DFT results

MACE-MPA-0 (machine-learned potential) predicts that PdNiSi2 (#31) (+1% uniaxial strain parallel to [001]) has a mean atomic volume of 13.5 Å^3/atom.

PBE predicts that Zr3Mn2Ni6 (#59) has a lattice parameter along the a axis of 4.877 Å, a lattice parameter b of 8.388 Å and a c-axis lattice parameter of 7.582 Å.

PBE predicts that NiAg7 (#65) has a D_calc of 9.965 g/cm3, an average distance from each atom to its closest neighbor of 2.847 Å, a lattice parameter along the a axis of 5.777 Å, a lattice parameter b of 8.085 Å, a c-axis lattice parameter of 5.806 Å and an avg. NN distance at the Ag site (12 neighbors) of 2.886 Å.

rev-vdW-DF2 gives ordered GeS0.25Se0.75 (#6) an orientationally averaged effective hole mass (harmonic average) of 0.480 m0.

WC gives Ga6As3PSb2 (#1) (-1.5% (001) biaxial strain) a calculated energy band gap of 0.38 eV.

PET-OMat-S+D3(BJ) (machine-learned potential) gives In2AlPAs2 (#119) a lowest zone-center optical phonon frequency (negative if imaginary) of 55.89 1/cm.

PET-MAD-S 1.6 (machine-learned potential) predicts that SnSe2O6 (#205) (+1.5% uniaxial strain parallel to [001]) has an E_strain of 0.338 meV atom⁻¹ and a uniaxial stress σ (positive in tension) of 0.457 GPa.

PBE predicts that Ru2Co2Cu3Al7 (#99) has a mean atomic volume of 13.0 Å^3/atom.

PBE predicts that Fe2PtNi (#47) has an electronic density of states near the Fermi level (within about 0.2 eV) of 0.643 states/eV per atom, a mean magnitude of the group velocity on the Fermi surface of 4.095 10⁵ m/s, a spin polarisation near the Fermi level of -48.62 % and a maximum atom-resolved spin moment of 2.774 μB.

LDA gives GeSnO2 (P4mm) (on the lattice of CdSnO2) a calculated smallest direct gap of 1.618 eV.

PBEsol gives CuAl3 (#221) a mean atomic volume of 14.8 Å^3/atom.

LDA predicts that CoV2RuO6 (#146) has a calculated energy band gap of 0.00 eV.

PBE gives InCuO (#28) (pressurized to 4 GPa) a mean atomic volume of 15.9 Å^3/atom.

PBE+D3(BJ) predicts that Ta2NbTe6 (Cm) (-0.75% biaxial strain in the (100) plane) has an electronic density of states near the Fermi level (within about 0.2 eV) of 0.375 states/eV per atom, an E_strain of 0.723 meV atom⁻¹ and a mean in-plane stress (negative in compression) of -0.672 GPa.

PBEsol predicts that SrPbTi2O6 (Pmm2) (+4.5% shear strain between [001] and [100]) has a calculated smallest direct gap of 2.352 eV.

LDA predicts that La2Sc2InN5 (#12) has a mean atomic volume of 13.9 Å^3/atom.

MACE-MPA-0 (machine-learned potential) predicts that ordered Zr0.5Hf0.5O2 (#123) (pressurized to 15 GPa) has a lowest zone-center optical phonon frequency (negative if imaginary) of -143.8 1/cm.

r2SCAN predicts that ordered Mg0.8Cd0.2O (#166) (remark: doubtful) has an orientationally averaged effective hole mass (harmonic average) of 1.014 m0.

PBEsol gives LaYO3 (#164) a lattice parameter along the a axis of 3.776 Å, a c-axis lattice parameter of 11.82 Å, a D_calc of 6.272 g/cm3, an average distance from each atom to its closest neighbor of 2.333 Å, a shortest center-to-vertex distance in the O coordination polyhedron of 2.241 Å and a largest O–ligand distance in the first coordination shell of 3.123 Å.

PBE gives Sr2MgWO6 (#124) (remark: doubtful) an orientationally averaged effective hole mass (harmonic average) of 1.698 m0.

r2SCAN predicts that chalcopyrite CdGeAs2 (I-42d) (+0.75% biaxial strain in the (001) plane) has an E_strain of 0.679 meV atom⁻¹ and a mean in-plane stress (negative in compression) of 0.584 GPa.

PBE gives MgSn5O6 (#8) (+1.6% uniaxial strain parallel to [010]) (remark: doubtful) an electron effective mass of 0.45 m0.

PBE gives TiVO3 (#148) (-1% (11-20) biaxial strain) a mean atomic volume of 10.3 Å^3/atom.

HSE06@PBE gives a sheet of ordered TlCl0.5I0.5 (isotropic in-plane strain of +6%) a calculated energy band gap of 3.33 eV.

HSE06 predicts that LaGaO3 (#221) has a calculated smallest direct gap of 4.966 eV. Experimentally, LaGaO3 (Pnma) has a band gap of 4.4 eV.

WC predicts that Si2SnGeO8 (Cmm2) has a mean atomic volume of 9.4 Å^3/atom.

vdW-DF gives CoPbH3 (#63) (pressurized to 2 GPa) a calculated energy band gap of 0.00 eV.

PBE+D3(BJ) gives CdIn2GeO4 (P-3m1) a D_calc of 6.463 g/cm3, an average distance from each atom to its closest neighbor of 2.059 Å, a lattice parameter along the a axis of 3.113 Å, a c-axis lattice parameter of 14.65 Å and an avg. NN distance at the Ge site (6 neighbors) of 2.020 Å.

PET-MAD-S 1.6 (machine-learned potential) predicts that Ti2W5 (#69) (+1.5% uniaxial strain parallel to [001]) has a mean atomic volume of 16.1 Å^3/atom.

SevenNet-0 (machine-learned potential) predicts that NbMoAl6 (#123) (pressurized to 16 GPa) has a mean atomic volume of 14.2 Å^3/atom.

GFN1-xTB (tight binding) gives Al4PAs2Sb (#160) (-0.5% uniaxial strain parallel to [0001]) a mean atomic volume of 22.4 Å^3/atom.

PBEsol predicts that InGa5P3As3 (Cm) (-2.25% biaxial strain in the (001) plane) has a largest P–ligand distance in the first coordination shell of 2.503 Å and an out-of-plane strain normal to (001) of 1.687 %.